Computed values

When antifluorite Mg2Pb (on the r2SCAN structure) is calculated with HISS, the theoretical minimum direct band gap is 0.93 eV.

We ran hybrid DFT (HSE06) on K3SmGa3B12S12I (P6322) (on the r2SCAN structure) (remark: 4f levels left out) and found that its theoretical minimum direct band gap is 3.45 eV. In experiments on it, the optical gap is 2.35 eV (diffuse reflectance).

When CaTi2O4-type MgCr2O4 is calculated with B3LYP, the theoretical minimum direct band gap is 4.32 eV. In experiments on MgCr2O4 (Fd-3m), the band gap is 3.47 eV (nanostructure, UV-vis absorbance).

We ran r²SCANh on BiTeCl (No. 186) and found that its theoretical minimum direct band gap is 2.10 eV. Measurements on it find a band gap of 0.7 eV (polar hexagonal layered, optical spectroscopy).

When SrMgSnSe4 (Fdd2) is calculated with hybrid DFT (HSE06), the theoretical minimum direct band gap is 2.87 eV.

When defect chalcopyrite ZnGa2Se4 (No. 82) (on the r2SCAN structure) is calculated with HISS, the theoretical minimum direct band gap is 2.92 eV. When it is measured, the band gap is 2.2 eV (defect chalcopyrite, 298 K, approximate).

When BaAl4Se7 (No. 7) (on the r2SCAN+rVV10 structure) is calculated with mBJ, the theoretical minimum direct band gap is 3.21 eV.

When P2Se5 (No. 14) is calculated with vdW-DF-cx, the theoretical minimum direct band gap is 0.88 eV.